Simulation summary

Calculations on Cd4Se3Te in Pmm2, No. 25 with PBE0-1/3 yield a calculated band gap of 2.46 eV.
Calculations on YSF in Pnma, No. 62 (-2% (001) biaxial strain) with M08-SO yield a calculated band gap of 6.33 eV.
With DD-RSH-CAM, we obtain for SnHfO4 (tin hafnium oxide) in Pmn21, No. 31 a calculated band gap of 5.44 eV.
In experiments on HfSe2 (phase not stated), the band gap is 1.13 eV (single crystal, 298 K, indirect, E perpendicular to c, optical transmission). With r²SCAN+D3(BJ), we obtain for HfSe2 (hafnium selenide) in R-3m, No. 166 (remark: doubtful: two programs disagree under rev-vdW-DF2) a calculated band gap of 0.71 eV.
Experiment gives CuSbS2 (Pnma) an optical gap of 1.4 eV (taken as an indirect edge, at an unstated temperature, by diffuse reflectance, on a powder). With HSE06, we obtain for chalcostibite CuSbS2 in Pnma, No. 62 (external pressure of 8 GPa) a calculated band gap of 1.48 eV.
Experiment gives CdGeAs2 (I-42d) a band gap of 0.53 eV. With r²SCAN+D3(BJ), we obtain for chalcopyrite CdGeAs2 in I-42d (remark: doubtful: the gap is so narrow that the bands may be crossed or inverted) a calculated band gap of 0.10 eV.
Calculations on TiPtS2Se2 in C2/m, No. 12 with GW (G₀W₀@HSE06) (remark: doubtful) yield a calculated band gap of 1.05 eV.
With HSE06, we obtain for MgMoN2 in P63/mmc (+0.8% uniaxial strain along [11-20]) a calculated band gap of 1.21 eV.
Experimentally, MgTe (zincblende, F-43m) has a band gap of 3.4 eV (direct, low temperature). Calculations on MgTe in Fm-3m with PBEsol+D3(BJ) yield a calculated band gap of 0.17 eV.
Calculations on CaMg2As2O8 in P-3 (on the lattice of CaMg2P2O8) with AM05 yield a calculated band gap of 3.96 eV.
With CAM-B3LYP, we obtain for CaAuP (calcium gold phosphide) in Cmcm, No. 63 a calculated band gap of 1.94 eV.
With LAK, we obtain for RuNiMgGa intermetallic in F-43m, No. 216 a calculated band gap of 0.00 eV.
Calculations on Pb2SnSSe2 in P-3m1, No. 164 (+2% (10-10) biaxial strain, out-of-plane dimension fixed) with mBJ yield a calculated band gap of 0.61 eV.
With BEEF-vdW, we obtain for InSb3Se3Te3 in Pm, No. 6 a calculated band gap of 0.29 eV.
With OFR2, we obtain for KRhS2 (potassium rhodium sulfide) in P-3m1, No. 164 a calculated band gap of 1.18 eV.
With r²SCAN-L, we obtain for ZrFe3Co2 intermetallic in Imm2, No. 44 a calculated band gap of 0.00 eV.
Calculations on MgScPdSn intermetallic in F-43m, No. 216 with HSE06 yield a calculated band gap of 0.00 eV.
Calculations on Ba4SeS5 in Cm, No. 8 with PBEsol yield a calculated band gap of 1.54 eV.
Calculations on GdSnC (gadolinium tin carbide) in P4/nmm, No. 129 (in the GdSnO lattice) with HSE06 yield a calculated band gap of 0.00 eV.
With LDA, we obtain for MoNbO4 (molybdenum niobium oxide) in P-421m, No. 113 a calculated band gap of 0.00 eV.
Calculations on Sr4SiGeO8 in F222, No. 22 with RS-DDH yield a calculated band gap of 6.79 eV.
With HSE06, we obtain for NbVN (niobium vanadium nitride) in P4/nmm, No. 129 a calculated band gap of 0.00 eV.
Calculations on TaNb2VN4 (tantalum niobium vanadium nitride) in Pmm2, No. 25 with r²SCAN+SOC yield a calculated band gap of 0.00 eV.
Experimentally, unstrained ZnTa2O6 (Pbcn) has a band gap of 4.36 eV. With DD-r²SCANH, we obtain for trirutile ZnTa2O6 (+1.5% [001] uniaxial strain) a calculated band gap of 5.02 eV.
With HSE12, we obtain for RhCu in P4mm a calculated band gap of 0.00 eV.
With r²SCANh, we obtain for RbGaTe2 (rubidium gallium telluride) in I4/mcm, No. 140 a calculated band gap of 1.71 eV.
Calculations on Cd4SSe2Te in R3m, No. 160 (+1% (10-10) biaxial strain) with HISS yield a calculated band gap of 1.06 eV.
Calculations on VPd2Cu intermetallic in P4/mmm, No. 123 with LDA yield a calculated band gap of 0.00 eV.
With PBEsol, we obtain for Hg3SSe2 in P3m1 (-1.6% uniaxial strain along [11-20]) a calculated band gap of 0.00 eV.
Calculations on Ba2ZnO2Cl2 in C2/m, No. 12 with HSE06 yield a calculated band gap of 5.45 eV.
With HSE06, we obtain for TlPS3 in Immm, No. 71 (in the CsPS3 lattice) a calculated band gap of 2.94 eV.
Calculations on NbCu5 intermetallic in Cmmm, No. 65 with r2SCAN yield a calculated band gap of 0.00 eV.